Simulation summary

PET-OMAD-S (machine-learned potential) gives Al$_2$BN$_3$ (No. 186) a cell volume per atom of 9 Å³ per atom.

SevenNet-l3i5 (machine-learned potential) predicts that Ba3Zr2Te7 (I4/mmm) has a cell volume per atom of 37 Å³ per atom.

PET-OMat-S (machine-learned potential) predicts that VScMg$_2$O$_6$ (No. 9) has a cell volume per atom of 12 Å³ per atom.

PBE+D3 gives orthorhombic silicon disulfide a cell volume per atom of 25 Å³ per atom. Experimentally, it has a volume of 24.65 Å³/atom (diffraction).

r2SCAN+rVV10 gives TiAsCl (No. 156) (+1% biaxial strain parallel to (0001)) a cell volume per atom of 22 Å³ per atom.

r2SCAN gives magnesium tin nitride (No. 156) a cell volume per atom of 14 Å³ per atom.

PBEsol predicts that Sc3Al2N5 (I4/mmm) has a cell volume per atom of 10 Å³ per atom.

LDA gives rock salt potassium chloride a cell volume per atom of 28 Å³ per atom. As measured, KCl (Fm-3m) has a volume of 31.15 Å³/atom (diffraction).

PET-MAD-S 1.6 (machine-learned potential) predicts that PbSi4C5 (R3m) (+2.4% biaxial strain in the (0001) plane) has a cell volume per atom of 12 Å³ per atom.

PBE predicts that ordered PbSe$_{0.125}$Te$_{0.875}$ (No. 12) (+0.8% axial strain in the [010] direction) has a cell volume per atom of 35 Å³ per atom.

r2SCAN predicts that Hg3ZnS2Se2 (Cm) (remark: doubtful) has a cell volume per atom of 26 Å³ per atom.

SevenNet-0 (machine-learned potential) gives Sn$_2$Ag$_3$Ni$_3$ (No. 25) (-0.5% biaxial strain parallel to (010)) a cell volume per atom of 16 Å³ per atom.

PET-OMat-S (machine-learned potential) gives ScInN2 (P-3m1) a cell volume per atom of 12 Å³ per atom.

PBEsol predicts that ZnCd$_2$MgSe$_4$ (No. 156) has a cell volume per atom of 26 Å³ per atom.

PET-OMAD-S (machine-learned potential) predicts that ZnCdSeTe (No. 156) (+2.25% biaxial strain parallel to (11$\bar{2}$0)) has a cell volume per atom of 29 Å³ per atom.

LDA predicts that PtPdSTe (No. 25) has a cell volume per atom of 22 Å³ per atom.